Simulation summary

Within DSH, CaPtH2 [R-3m, No. 166] is found to have a theoretical minimum vertical band gap of 1.579 eV.
InGa3AlN5 [R3m, No. 160] ((0001) plane strained biaxially by +0.8%) was studied in HSE, where its theoretical minimum vertical band gap equals 1.969 eV, its strain energy equals 1.939 meV per atom and its average in-plane stress (tensile positive) equals 3.209 GPa.
In2Al3As2Sb3 [R3m, No. 160] ((0001) plane strained biaxially by -1.5%) was studied in evGW@r2SCAN, where its theoretical minimum vertical band gap equals 1.292 eV.
ScAlN2 [P-4m2, No. 115] ((001) plane strained biaxially by -2%) was studied in LC-ωPBE, where its theoretical minimum vertical band gap equals 9.572 eV.
Lu2Si2O7 [C2/m, No. 12] ((100) plane strained biaxially by -3%) was studied in mTASK, where its theoretical minimum vertical band gap equals 7.843 eV. Experimentally, unstrained Lu2Si2O7 (C2/m) has an optical gap of 7.15 eV (10 K, exciton peak in synchrotron VUV luminescence excitation).
MoN2 [P63/mmc, No. 194] was studied in BLYP, where its theoretical minimum vertical band gap equals 1.234 eV.
Within revPBE0, half-Heusler TiPdGe ((110) plane strained biaxially by +1.5%) is found to have a theoretical minimum vertical band gap of 2.462 eV, a strain energy of 6.235 meV per atom and an average in-plane stress (tensile positive) of 3.563 GPa.
Within HSE, MgCdS2 [R3m] (at 1.5 GPa) is found to have a theoretical minimum vertical band gap of 3.040 eV.